Calculated properties

We ran HSE06@PBE on Ba2GaTaO6 (P4/mmm) (+2.4% biaxial strain in the (100) plane) and found that its calculated smallest direct gap is 3.645 eV.
When lonsdaleite (C) (P63/mmc) (+0.8% isotropic strain within the (0001) plane) is calculated with non-SCC DFTB (tight binding), the mean electron mass is 0.50 m_e. Experiment gives unstrained C (diamond, Fd-3m) an electron mass of 0.386 m_e (single crystal, conductivity, time-resolved cyclotron resonance).
When LiFePO4 (Fdd2) (magnetic moments reversed on every other (001) plane) is calculated with DFT (LDA), the calculated band gap is 0.00 eV.
When FeGa3 (P42/mnm) (+1% biaxial strain in the (001) plane) is calculated with DFT-r2SCAN, the strain normal to the (001) plane is -1.056 %.
We ran PBE+rVV10L on WC-type NbN and found that its volume is 10.9 Å³/atom. Experimentally, it has a volume of 10.44 Å³/atom (diffraction).
When SiGe (Pnma) (+3% uniaxial strain along [010]) is calculated with DFT-PBE, the energy relative to the unstrained cell is 8.488 meV/atom and the uniaxial stress, positive in tension is 3.886 GPa.
We ran DFT-PBE on Fe2Pt3Ni3 (Cmmm) (ε_[010] = -3%, uniaxial) and found that its volume is 13.1 Å³/atom.
We ran GLLB-SC on BaSrHf2O6 (P4/mmm) (ε_[110] = +2%, uniaxial) (remark: doubtful) and found that its hole mass (harmonic mean over directions) is 1.522 m_e.